Formula; Space group; Case; Method; Volume [Å^3/atom]; experiment
Ca2CdSeO6; Fm-3m; -; DFT-HSE06; 12.2; -
ZrTaNbMoS8; Cm; -; r²SCAN+D3(BJ); 19.8; -
brookite (titania); -; -; rigid-ion Morse (force field); 10.8; volume 10.72 Å³/atom (diffraction)
C2H7ClN4O4Se; P-1; -; HSE06+D3; 11.0; -
MnP-type zirconium monotelluride; -; at 2 GPa; DFT-PBEsol; 23.3; ZrTe (Pnma) at ambient pressure: volume 24.20 Å³/atom (293 K, diffraction)
MnRu2Ga; R-3m; -; DFT-r2SCAN; 13.2; -
Ba2LaCoO6; Fm-3m; -; DFT-PBEsol; 14.5; -
CdAu5P; P4/mmm; -; DFT-PBEsol; 17.6; -
Sr4In2Hg6Sn3Ge5; Fmm2; -; DFT-PBEsol; 25.7; -
CrV2WN4; P-6m2; -; DFT-r2SCAN; 8.9; -
palladium disulfide (PdS2); Pnnm; +1.2% biaxial strain in the (100) plane; TM; 17.6; unstrained PdS2 (Pbca): volume 18.99 Å³/atom (diffraction)
La10Ag8ZnAu; I4/mmm; -; SevenNet-0 (machine-learned potential); 27.9; -
Zn3STe2; C222; C222 order; DFT-PBEsol; 22.4; -
NbPdSi; Pnma; -1% uniaxial strain along [100]; HISS; 14.8; -
BeHg3S4; P-43m; -; DFT-PBEsol; 22.1; -
Li2CdSiSe4; I-42m; -; DFT-PBEsol; 23.4; -
Y6CuAuAl4; I4/mmm; -; r²SCAN+rVV10; 22.9; -
A15 V3Si; Pm-3n; -; rev-vdW-DF2; 12.8; volume 13.24 Å³/atom (diffraction)
V4CoNi3Si4; Pmm2; -; DFT-r2SCAN; 13.4; -
MnCoZn2; I4/mmm; at 3 GPa; DFT-PBEsol; 12.0; -
RhNiCu3Al5; P4mm; -2% biaxial strain in the (100) plane; HSEsol; 12.5; -
Tl2LiAlH6; Fm-3m; -; DFT-r2SCAN; 12.2; -
bismuth(III) oxide (Bi2O3); P-42_1c; -; DFT-PBEsol; 16.8; volume 16.91 Å³/atom (diffraction)
EuPd5; P6/mmm; -0.5% biaxial strain in the (0001) plane; DFT-PBEsol; 17.6; -